antifluorite Li2O
functional: hybrid DFT (HSE06)
theoretical direct band gap: 7.193 eV

monoclinic Zn4S2SeTe (Pm, No. 6), under uniaxial strain of +0.8% in the [100] direction
functional: hybrid DFT (HSE06)
theoretical direct band gap: 1.926 eV

MgCd3Te4 (P3m1), +2% uniaxial strain along [1-100], other dimensions held
functional: hybrid DFT (HSE06)
theoretical direct band gap: 1.732 eV
strain energy per atom: 2.521 meV atom⁻¹
uniaxial stress σ (positive in tension): 1.146 GPa

tetragonal BeZnGeTe4 (I-4, No. 82)
functional: hybrid DFT (HSE06)
theoretical direct band gap: 1.361 eV

orthorhombic Cs4Br2IClF4 (Amm2, No. 38)
functional: DD-PBE0
theoretical direct band gap: 5.544 eV

cubic Rb2LiBiCl6 (Fm-3m, No. 225)
functional: GW (G0W0@r2SCAN)
theoretical direct band gap: 6.215 eV

trigonal Pb4SSeTe2 (P3m1, No. 156)
functional: hybrid DFT (HSE06)
theoretical direct band gap: 1.394 eV
orientationally averaged effective hole mass (harmonic average): 0.398 m0

wurtzite MgSe, (10-10)-plane biaxial strain: +2.4%
functional: DFT (LDA)
theoretical direct band gap: 2.212 eV
lab value: unstrained MgSe (zincblende, F-43m): band gap 4.0 eV

Ra2MgSeO6 (Fm-3m)
functional: MGGAC
theoretical direct band gap: 1.519 eV

cassiterite (SnO2), (100)-plane biaxial strain: +3%
functional: M08-SO
theoretical direct band gap: 5.754 eV
lab value: unstrained SnO2 (P42/mnm): band gap 3.6 eV (bulk)

orthorhombic MgHgCdS3 (Imm2, No. 44)
functional: DFT (PBEsol)
theoretical direct band gap: 0.992 eV

rhombohedral Pb3SnO6 (R-3, No. 148), at 3 GPa
functional: TASK
theoretical direct band gap: 2.369 eV

cubic ScPdAs (F-43m, No. 216)
functional: r2SCAN0
theoretical direct band gap: 1.859 eV

orthorhombic GaAl3Sb4 (Amm2, No. 38)
functional: r2SCAN0
theoretical direct band gap: 1.956 eV

monoclinic Ag2CdGeTe2Se2 (C2, No. 5), +1.5% (100) biaxial strain, out-of-plane dimension fixed
functional: MS2
remark: doubtful: the gap is so narrow that the bands may be crossed or inverted
theoretical direct band gap: 0.097 eV

MgSnP2O8 (C2/m), -1.5% biaxial strain in the (100) plane
functional: DFT (PBEsol)
theoretical direct band gap: 3.049 eV

tetragonal RbMgTlF4 (I4mm, No. 107), (001)-plane biaxial strain: -2.4%
functional: DFT (LDA)
theoretical direct band gap: 3.761 eV

rhombohedral Li4HgN2 (R-3m, No. 166)
functional: hybrid DFT (HSE06)
theoretical direct band gap: 2.186 eV

tetragonal BaLa2ZnSe5 (I4/mcm, No. 140)
functional: hybrid DFT (HSE06)
theoretical direct band gap: 1.658 eV

cubic TaNiGa (F-43m, No. 216), (001)-plane biaxial strain: -2%
functional: B1WC
theoretical direct band gap: 0.532 eV
strain energy per atom: 14.40 meV atom⁻¹
avg. in-plane stress (+ = tension): -7.409 GPa

ZnPbP2 (P-4m2), on the lattice of ZnSnP2
functional: HLE17
remark: doubtful: the gap is so narrow that the bands may be crossed or inverted
theoretical direct band gap: 0.106 eV

NaLa2AgTe4 (P2/m)
functional: evGW@r2SCAN
theoretical direct band gap: 2.257 eV

monoclinic CsRbK2Cl4 (P2/m, No. 10)
functional: DFT (r2SCAN)
theoretical direct band gap: 5.547 eV

SrHfO3 (R-3c)
functional: hybrid DFT (HSE06)
theoretical direct band gap: 5.825 eV
lab value: SrHfO3 (Pnma): band gap 6.1 eV (film, spectroscopic ellipsometry)